Simulation summary

crystal, symmetry, system, observed, theory, result
rhombohedral In3Al5PAs7, R3m, "neutral Al on the In site (site 1 of 3), periodic cell with 48 atoms", -, OFR2, computed largest eigenvalue gap in the neighborhood of the Fermi level 0.947 eV; computed energy gap between occupied and unoccupied states 0.947 eV
orthorhombic In2Ga2P3As, Fmm2, -, -, HSE06, computed largest eigenvalue gap in the neighborhood of the Fermi level 1.426 eV; computed energy gap between occupied and unoccupied states 1.426 eV
Sr2VPO7, Cm, -, -, DD-r²SCANH, computed largest eigenvalue gap in the neighborhood of the Fermi level 6.921 eV; computed energy gap between occupied and unoccupied states 6.921 eV
rhombohedral Ga2Al3N5, R3m, "neutral N self-interstitial, periodic cell with 40 atoms", "Ga2Al3N5 (alloy, P63mc): band gap 5.0 eV (film, 10 K, band-edge photoluminescence peak)", HSE03, computed largest eigenvalue gap in the neighborhood of the Fermi level 2.108 eV; computed energy gap between occupied and unoccupied states 2.108 eV; total spin moment m_s of the cell 1 Bohr magnetons; largest single-site spin moment (m_max) 0.413 Bohr magnetons
orthorhombic Rb2ZnTe2, Ibam, "Se substituting for Te, site fraction 1/12", -, HSE06, computed largest eigenvalue gap in the neighborhood of the Fermi level 2.846 eV; computed energy gap between occupied and unoccupied states 2.846 eV
Zr3S5Te, -, "Sb substituting for S (site 1 of 2) in a sheet, site fraction 1/20", -, PBEsol, computed largest eigenvalue gap in the neighborhood of the Fermi level 0.217 eV; computed energy gap between occupied and unoccupied states 0.000 eV
orthorhombic bismuth metasilicate, Cmc21, "Ge substituting for Si, site fraction 1/4", -, r²SCAN0, computed largest eigenvalue gap in the neighborhood of the Fermi level 5.127 eV; computed energy gap between occupied and unoccupied states 5.127 eV
CuAlSnSe4, I-4, "S substituting for Se, 1 in 20", undoped CuAlSnSe4 (tetragonal): band gap 1.9 eV, r2SCAN, computed largest eigenvalue gap in the neighborhood of the Fermi level 0.977 eV; computed energy gap between occupied and unoccupied states 0.977 eV